DFT results

SevenNet-0 (machine-learned potential) gives Sr2SnPbO6 [P4mm] a formation energy of -1.93 eV per atom.

DFT (PBEsol) gives a sheet of As2Se3 (on the lattice of As2S3) an ionization energy of 4.94 eV.

SevenNet-0 (machine-learned potential) gives MgHgBi [F-43m] (remark: without LO-TO splitting) a highest zone-center phonon of 113 cm⁻¹.

PBE+D3(BJ) predicts that SnSiO4 [#3] has an electron effective mass of 0.47 electron masses.

DFT (PBE) predicts that CsInHf2O6 (cesium indium hafnium oxide) [#123] has a density of 8.152 g/cm³, a mean distance to the nearest neighbour of 2.213 Å, a lattice constant a of 4.176 Å, a lattice constant c of 8.183 Å and a mean distance from the In site to its 12 nearest neighbours of 2.780 Å.

DFT (PBEsol) predicts that HfZr3O8 (hafnium zirconium oxide) [#115] (+1.6% biaxial strain in the (110) plane, other dimensions held) has an energy relative to the unstrained cell of 7.304 meV/atom and a mean in-plane stress, positive in tension of 6.686 GPa.

DFT-LDA predicts that Ti5SiC6 [#157] has a formation energy of -0.45 eV per atom.

rev-vdW-DF2 gives MoReS2Te2 [#187] (at 4.5 GPa) a volume of 20.4 Å³ per atom.

DFT (PBE) predicts that In5Bi3 [I4/mcm] (at 4 GPa) has a volume of 27.4 Å³ per atom.

HSE06@PBE gives a 2D sheet of Bi3SbSe6 an ionization energy of 6.03 eV.

DFT (PBE) predicts that Cu3Au-type InPt3 has a volume of 16.6 Å³ per atom. When InPt3 (Pm-3m) is measured, the volume is 15.86 Å³/atom (diffraction).

PET-OMat-S (machine-learned potential) gives HfZr3C2N2 [#25] a formation energy of -1.43 eV per atom.

DFT (PBEsol) predicts that GeCdZn2O4 [#6] has a density of 6.135 g/cm³, a mean distance to the nearest neighbour of 1.961 Å, a lattice constant a of 5.387 Å, a lattice constant b of 3.130 Å, a lattice constant c of 6.186 Å and a β of the conventional cell of 99.80 °.

DFT (PBEsol) predicts that PtSnS (platinum tin sulfide) [#198] has a lattice constant a of 6.111 Å, a density of 10.07 g/cm³, a mean distance to the nearest neighbour of 2.494 Å, a shortest distance from S to its first shell of neighbours of 2.469 Å and a longest distance from S to its first shell of neighbours of 2.544 Å. As measured, PtSnS (orthorhombic) has a density of 10.06 g/cm³ (X-ray density).

PET-OMat-S (machine-learned potential) predicts that PbMgSSe [#25] has a volume of 31.1 Å³ per atom.

DFT (PBEsol) gives TiWNa2S4 [P3m1] (at 1 GPa) a magnetic moment of 0.07 μB per atom.

DFT (PBEsol) gives Mo4SSe5Te2 [#156] (P3m1 order with 12% unlike pairs) (remark: doubtful: it includes the strain energy of another functional's geometry) a formation energy of -0.62 eV per atom.

PET-OMat-S (machine-learned potential) gives KMgAs (potassium magnesium arsenide) [#129] (on the lattice of KMgSb) (remark: without LO-TO splitting) a highest zone-center phonon of 257 cm⁻¹.

DFT (PBE) gives LaNiB2 (lanthanum nickel boride) [#76] a formation energy of -0.28 eV per atom.

DFT-LDA predicts that Sn4S5Se3 [R3m] (-2.25% uniaxial strain along [1-100], other dimensions held) (remark: doubtful: the gap is so narrow that the bands may be inverted) has a hole mass (harmonic mean over directions) of 0.608 m_e.

PET-MAD-S 1.6 (machine-learned potential) gives wurtzite beryllium telluride (-1.5% biaxial strain in the (0001) plane) an energy relative to the unstrained cell of 4.406 meV/atom and a mean in-plane stress, positive in tension of -2.132 GPa.

PBE+D4 gives InBNAs [#187] (remark: without LO-TO splitting) a highest zone-center phonon of 719 cm⁻¹.

DFT (PBE) predicts that Ni2PAsS2 [P21] (+2% biaxial strain in the (001) plane) has a density of states within about 0.4 eV of the Fermi level of 0.517 states/eV per atom, an energy relative to the unstrained cell of 7.932 meV/atom and a mean in-plane stress, positive in tension of 4.156 GPa.

DFT (PBEsol) predicts that Ni4GeSi3 [#146] (+1% biaxial strain in the (0001) plane) has a volume of 11.6 Å³ per atom.

vdW-DF-cx predicts that Ti2TaVSi4 (titanium tantalum vanadium silicide) [#25] has a density of states within about 0.2 eV of the Fermi level of 0.520 states/eV per atom.

HSE06@PBE gives Rb2PtC2 (rubidium platinum carbide) [#164] (on the lattice of K2PtC2) a computed smallest direct gap of 2.018 eV.

DFT-LDA predicts that Sc6NiTe2 (scandium nickel telluride) [#189] (-2.4% uniaxial strain along [11-20]) has a computed band gap of 0.00 eV. Measurements on unstrained Sc6NiTe2 (P-62m) find a band gap of 0 eV (a metal, no gap).

DFT (PBEsol) predicts that the Ni-In-Bi compound Ni2InBi [#31] (+3.6% uniaxial strain along [010], other dimensions held) has a mean distance to the nearest neighbour of 2.602 Å, a shortest distance from Ni to its first shell of neighbours of 2.505 Å and a longest distance from Ni to its first shell of neighbours of 2.927 Å.

PET-OMAD-S (machine-learned potential) gives ZrMoO4F2 [Pmmm] a volume of 15.7 Å³ per atom.

DFT (r2SCAN) gives a 2D sheet of cadmium diiodide a lowest optical phonon at the zone centre (negative if imaginary) of 49.84 cm⁻¹.

DFT-LDA gives Cu3In5Sn3Sb (copper indium tin antimonide) [#38] a density of states within about 0.4 eV of the Fermi level of 0.383 states/eV per atom.

SevenNet-l3i5 (machine-learned potential) predicts that TaV3O8 (tantalum vanadium oxide) [#65] has a shear modulus (Hill average) of 72.85 GPa and a Young's modulus (Hill average) of 195.6 GPa.